Simulation summary

* LaYS2 (P4/mmm, no. 123): r2SCAN+rVV10 volume 23.2 Å³ per atom
* Ga2S3 (Cm): r2SCAN+D4 volume 23.5 Å³ per atom [expt.: Ga2S3 (Cc): volume = 21.34 Å³/atom (294 K, diffraction)]
* K2LiP (R3m): GGA-PBEsol (remark: doubtful) volume 30.2 Å³ per atom
* K2CdSnS4 (I-42m, no. 121), external pressure of 1.5 GPa: GGA-PBEsol volume 23.5 Å³ per atom
* Nb2Mo3 (C2/m): mBEEF volume 16.1 Å³ per atom
* half-Heusler NbIrGe (F-43m), +3% uniaxial strain along [111]: GGA-PBEsol volume 17.8 Å³ per atom [expt.: unstrained NbIrGe (Pnma): volume = 15.52 Å³/atom (diffraction)]
* ScTiNi4Al2 (P4/mmm): r2SCAN+rVV10 volume 12.9 Å³ per atom
* BaAu2SiTe3Se (P1, no. 1), -1.6% axial strain in the [100] direction: r²SCAN volume 32.1 Å³ per atom
* Zr2ZnN (C2/m): DFT-LDA volume 15.3 Å³ per atom
* MoMnFeAl (P4mm, no. 99), under biaxial strain of +3.6% in the (100) plane: HSE volume 13.0 Å³ per atom
* MnAl (Pm-3m, no. 221), under biaxial strain of +2% in the (111) plane: SevenNet-l3i5 (machine-learned potential) volume 13.2 Å³ per atom
* L12 Cu3Al (Pm-3m): PET-OMat-S (machine-learned potential) volume 12.4 Å³ per atom
* BaIrCoB2 (I-4m2, no. 119): vdW-DF-cx volume 16.0 Å³ per atom
* RhIn (R-3m): DFT-LDA volume 15.7 Å³ per atom [expt.: RhIn (Pm-3m): volume = 16.32 Å³/atom (diffraction)]
* TaWCr2 (Fm-3m, no. 225): r²SCAN volume 14.1 Å³ per atom
* TaTiSi2C4 (P3m1, no. 156): MS-PBEl volume 12.1 Å³ per atom
* Ti6ZnAs2 (P-62m, no. 189): PET-OMat-S (machine-learned potential) volume 16.3 Å³ per atom
* cubic BaZrO3: DFT-LDA volume 14.3 Å³ per atom [expt.: volume = 14.73 Å³/atom (diffraction)]
* MgZn2O3 (I4/mmm, no. 139), external pressure of 1.5 GPa: rigid-ion Morse (force field) volume 9.1 Å³ per atom
* Cd3HgTe4 (R3m), at 2 GPa: DFT-LDA volume 32.3 Å³ per atom
* ordered TaMo1.5W0.5 (Cmmm, no. 65): r2SCAN+SOC volume 16.3 Å³ per atom
* Cu2Au2Ag (C2/c, no. 15): r²SCAN volume 15.2 Å³ per atom
* Mg4NiCu (I422): r²SCAN volume 17.3 Å³ per atom
* AgAs (P-3m1): r²SCAN volume 22.1 Å³ per atom